Cd4STe3 (P-43m), constrained to the Hg4STe3 lattice | PBEsol+D3(BJ) | computed smallest direct gap: 0.666 eV
C2H6Ca (P21/c) | r²SCAN+D3(BJ) | mean electron effective mass: 0.76 electron masses
Ga2Al2P3Sb (R3m) | r²SCAN | bulk modulus: 76 GPa
ZrMoGaC (P3m1) | HSE06 | formation energy: -0.52 eV per atom
Ba10N4SeS3 (P1) | GW (G0W0@r²SCAN) | computed band gap: 1.08 eV
Bi2S2Te (I4/mmm) | SCAN+rVV10 | formation energy: -0.07 eV per atom
Mn6Te5S (R3), uniaxial strain ∥ [11-20]: -0.8% | PBEsol | largest spin moment on one atom: 3.711 μB | energy relative to the unstrained cell: 0.245 meV/atom | uniaxial stress, positive in tension: -0.492 GPa
LaFeO3 (Pm-3m) | PET-OMat-S (machine-learned potential) | lowest optical phonon at the zone centre (negative if imaginary): -86.04 cm⁻¹
CsRbK2Sr4Bi4 (I4mm), +1.6% biaxial strain in the (001) plane, other dimensions held | PBEsol | hole mass (harmonic mean over directions): 0.702 m_e | median energy of the optical transitions: 2.771 eV | energy relative to the unstrained cell: 2.073 meV/atom | mean in-plane stress, positive in tension: 0.468 GPa
Tl2Ni3Se4 (Fmmm) | BEEF-vdW | formation energy: -0.32 eV per atom
PbAs (P63/mmc) | vdW-DF-cx (remark: doubtful: it includes the strain energy of another functional's geometry) | energy relative to the C2/m structure: 0.87 meV/atom
SbInPAs (R3m), at 2 GPa | r²SCAN+rVV10 | volume: 28.5 Å³ per atom
Sr2OTe (P4/nmm), at 8 GPa | PBEsol | volume: 23.3 Å³ per atom
Ga4In4As6BiSb (Pm) | r²SCAN | formation energy: -0.27 eV per atom
WGa8 (I4/mmm) | MACE-MPA-0 (machine-learned potential) | formation energy: 0.14 eV per atom
BaCdAsF (P4/nmm) | PBEsol | mean electron effective mass: 0.24 electron masses
Zr4Rh4SbAs3 (P-43m), uniaxial strain ∥ [001]: -2.25% | PBEsol0 | computed smallest direct gap: 2.296 eV
Hf4CrN5 (R-3m) | PBEsol | net magnetic moment: 0.19 μB per atom
L12 Pt3Ag (Pm-3m) | HSEsol | mean Fermi velocity: 6.611 10⁵ m/s
InAl3PAs3 (Pmm2), uniaxial strain ∥ [001]: -1.6% | MACE-MPA-0+D3(BJ) (machine-learned potential) | volume: 23.2 Å³ per atom
SrCaPb (Pnma) | PBEsol | computed smallest direct gap: 0.271 eV
PbMg5Se4Te2 (P3m1) | EV93 | hole mass (harmonic mean over directions): 0.593 m_e
Y3TaCo8 (R3m) | SevenNet-l3i5 (machine-learned potential) | elastic constant C44: 22.29 GPa | Poisson's ratio (Hill average): 0.421 | longitudinal speed of sound in a polycrystal: 4.022 km/s | transverse speed of sound in a polycrystal: 1.489 km/s | elastic Debye temperature: 206.7 K
SrCrFeP2 (I-4m2) | HSE06 (remark: doubtful) | lowest optical phonon at the zone centre (negative if imaginary): 102.7 cm⁻¹
BaNiIrSi2 (I-4m2) | PBEsol | bulk modulus: 67 GPa
AlYAu2 (Fm-3m) | HSE06 | formation energy: -0.75 eV per atom
Sc4CoPd2Zn (R-3m) | r²SCAN+rVV10 | volume: 17.1 Å³ per atom
TiNbV2N4 (P4/mmm) | MVS | density of states within about 0.2 eV of the Fermi level: 0.702 states/eV per atom
SrPb4Se4S (Immm), (100) plane strained biaxially by -2% | PET-MAD-S 1.6 (machine-learned potential) | volume: 28.5 Å³ per atom
NaAg2AlF6 (Fm-3m) | r²SCAN | volume: 12.3 Å³ per atom
Ga2S3 (I41md), uniaxial strain ∥ [001]: -2% | HSE06 | volume: 24.3 Å³ per atom [experimental value: unstrained Ga2S3 (Cc): volume = 21.34 Å³/atom (294 K, diffraction)]
MgAgCl3 (P-31m) | r²SCAN | computed band gap: 3.68 eV